CaCd(SO4)2 (I-4m2) / r²SCAN / net magnetization: 0.00 μ_B/atom
AlAsO4 (I41md), (310) surface / r2SCAN+rVV10 / surface energy γ: 1.60 J m⁻²
Rh8CdZn7Sb8 (Immm) / r2SCAN+rVV10 / G: 39 GPa / tensile modulus: 103 GPa
SrLaAlGeO6 (F-43m) / HSE06 / calculated smallest valence-to-conduction band separation at the same k-point: 5.19 eV / bandgap calculated with spin–orbit coupling (SOC): 5.18 eV
PdHf2Te2 (I4/mmm) / PBEsol / calculated energy gap: 0.00 eV
WReB4(001) surface (Pmma) / r²SCAN / work function φ: 4.62 eV
Zr5AsP3 (Cm) / r²SCAN / D_calc: 5.70 g/cm^3 / formation energy with respect to competing phases: 155 meV per atom / cohesion energy: 5.89 eV/atom / electronic density of states at the Fermi level N(E_F): 0.48 per eV per atom
Zr (Fm-3m) / r²SCAN / net magnetization: 0.00 μ_B/atom
Bi2Mg5NiO9 (Aem2) / r2SCAN+U / G: 64 GPa / tensile modulus: 160 GPa
Ba4Hf4O11(O2) (Immm) / r²SCAN / G: 102 GPa / tensile modulus: 254 GPa
W2AlGeSi2 (Aem2) / r²SCAN / D_calc: 10.20 g/cm^3 / cohesion energy: 5.62 eV/atom / electronic density of states at the Fermi level N(E_F): 0.297 per eV per atom
BaCa4O5 (R-3m), N_O / r2SCAN, against HSE06's band edges / donor level below the CBM: 2.64 eV / acceptor ionisation energy (E_A − E_V): 2.20 eV / depth of the deepest N level: 1.54 eV
SrGa2Te4 (Cccm) / r2SCAN+rVV10 / mean atomic volume: 32.8 Å^3/atom [observed: volume 32.54 Å³/atom (diffraction)]
LiAl5Sb5I (Pmn2_1) / r2SCAN+rVV10 / D_calc: 4.10 g/cm^3 / formation energy with respect to competing phases: 25 meV per atom / cohesion energy: 3.38 eV/atom
Sn3Te4 (R-3m) / r2SCAN+rVV10 / D_calc: 6.44 g/cm^3 / formation energy with respect to competing phases: -1 meV per atom / cohesion energy: 3.17 eV/atom / electronic density of states at the Fermi level N(E_F): 0.56 per eV per atom
SrAl3 (Cmcm) / r²SCAN / compression modulus: 51 GPa
Gd2Si2O7 (P2_1/c), neutral Vac_Si, Si-rich / r²SCAN / E_f: 12.00 eV
AgBe2AlS4 (I-4), P_S / r2SCAN, against HSE06's band edges / acceptor ionisation energy (E_A − E_V): 1.61 eV / distance of the deepest charge transition level from the closer band edge: 1.61 eV / peak position of the acceptor luminescence band: 1.89 eV / defect capture barrier E_b (classical): 3.00 eV
La4O4Se3 (Amm2) / HSE06 / calculated smallest valence-to-conduction band separation at the same k-point: 2.44 eV / bandgap calculated with spin–orbit coupling (SOC): 2.39 eV / D_calc: 6.14 g/cm^3 / formation energy with respect to competing phases: -34 meV per atom [observed: band gap 1.9 eV (powder, diffuse reflectance), optical gap 1.9 eV (roughly, at an unstated temperature, by diffuse reflectance), density 6.19 g/cm³ (single crystal, directly measured density)]
MgZnAlO2(BO3) (Pbam) / PBEsol / formation enthalpy: -2.51 eV/atom
Gd12Al17Si3O45N3 (P1) / r²SCAN / mean atomic volume: 11.1 Å^3/atom
Cu2ZnSiTe4 (Pmn21) / r²SCAN / formation enthalpy: -0.23 eV/atom
KMn3Sb4 (P-3m1), (01-12) surface / r²SCAN / surface energy γ: 0.56 J m⁻²
CsCl-type ScRh / r²SCAN / mean E_vac for a set of vacancies: 1.91 eV
fluorite-type BaF2 / HSE06 / calculated energy gap: 8.77 eV [observed: band gap 10.5 eV]
Ca2YAu2O4Cl(01-12) surface (P-3m1) / r²SCAN / surface energy γ: 0.67 J m⁻²
BaPbS4 (I4) / r2SCANh / formation enthalpy: -1.04 eV/atom
NaBaBi (P-62m) / r²SCAN / net magnetization: 0.00 μ_B/atom
Rb2LiSc5Ta2W6O32 (P2) / HSE06 / calculated smallest valence-to-conduction band separation at the same k-point: 4.78 eV / bandgap calculated with spin–orbit coupling (SOC): 4.75 eV / D_calc: 6.52 g/cm^3 / formation energy with respect to competing phases: 45 meV per atom
LiZn2AlS4 (Pc) / r²SCAN / net magnetization: 0.00 μ_B/atom
SmPt2Ge2 (P4/nmm), (112) surface / r²SCAN / work function φ: 4.17 eV
Cs11La13N2S23 (Pm) / r²SCAN / mean atomic volume: 31.3 Å^3/atom